Computed values

With PBEsol+DMFT, we obtain for orthorhombic Fe$_{3}$Ni$_{2}$ (space group Pmna) a largest lasting moment of a d shell in the paramagnet of 2.022 μB and a largest instantaneous moment of a d shell of 2.453 μB.
Calculations on trigonal RhPCl$_{2}$ (space group P3m1) with HISS yield a theoretical smallest direct gap of 4.058 eV.
With DFT (PBEsol), we obtain for tetragonal Rh$_{2}$AgSi (space group P4/mmm) a density of states within about 0.4 eV of the Fermi level of 0.486 states/eV per atom.
With optB88-vdW, we obtain for tetragonal TiNb$_{2}$Si$_{2}$ (space group P4/mbm) a density of states within about 0.4 eV of the Fermi level of 0.396 states/eV per atom.
When GeCu2O4 (I41/amd) is measured, the ordered moment is 0.89 μB (for Cu, 2 K, neutron powder diffraction). Calculations on spinel GeCu2O4 (space group I41/amd) with DFT-LDA (remark: not the ground state) yield a largest spin moment on one atom of 0.587 μB.
With HSE06 hybrid DFT, we obtain for tetragonal ordered Sn$_{0.5}$Ge$_{3.5}$C (space group I$\bar{4}$m2) a density of states within about 0.4 eV of the Fermi level of 0.174 states/eV per atom.
Calculations on orthorhombic Cs$_{2}$LiAgBr$_{2}$Cl$_{2}$ (space group Pmm2) with N12 (remark: doubtful: it includes the strain energy of another functional's geometry) yield an energy of mixing from Cs2LiAgBr4 and Cs2LiAgCl4 in the P4mm structure of 10.95 meV/atom.
With DFT (PBEsol), we obtain for a 2D slab of In$_{2}$Si$_{2}$Te$_{5}$S an electron effective mass of 0.33 electron masses.
With HSE06 hybrid DFT, we obtain for Cu2NiGeS4 (space group Fmm2) (remark: doubtful) a largest spin moment on one atom of 1.420 μB.
Calculations on orthorhombic SrInSn$_{4}$ (space group Immm) with r2SCAN meta-GGA yield a lattice constant a of 4.577 Å, a lattice constant b of 7.175 Å and a lattice constant c of 10.76 Å.
With PET-OMat-S (machine-learned potential), we obtain for hexagonal RbAuTe (space group P6$_{3}$/mmc) a formation energy of -0.68 eV per atom.
Calculations on the (100) surface of ScFe4P2 (space group P42/mnm) (10.2 Å film) with DFT (PBEsol) yield a magnetic moment of 0.54 μB per atom.
Calculations on tetragonal Zr$_{4}$GaB (space group P4/mcc) with LAK yield a density of states within about 0.4 eV of the Fermi level of 0.955 states/eV per atom.
Calculations on the (11$\bar{2}$0) surface plane of trigonal PtCuAl (space group P$\bar{3}$m1) (thickness t = 4.2 Å) with HSE06 hybrid DFT (remark: doubtful) yield a density of states within about 0.2 eV of the Fermi level of 0.343 states/eV per atom.
Calculations on rhombohedral La$_{8}$As$_{5}$S$_{3}$ (space group R$\bar{3}$m) with DFT-LDA yield a formation energy of -1.86 eV per atom.
Calculations on the (010) surface plane of monoclinic Ga$_{2}$S$_{2}$Te (space group Cc) (thickness t = 6.9 Å) with DFT-LDA (remark: doubtful: it includes the strain energy of another functional's geometry) yield a surface energy of 0.59 J/m².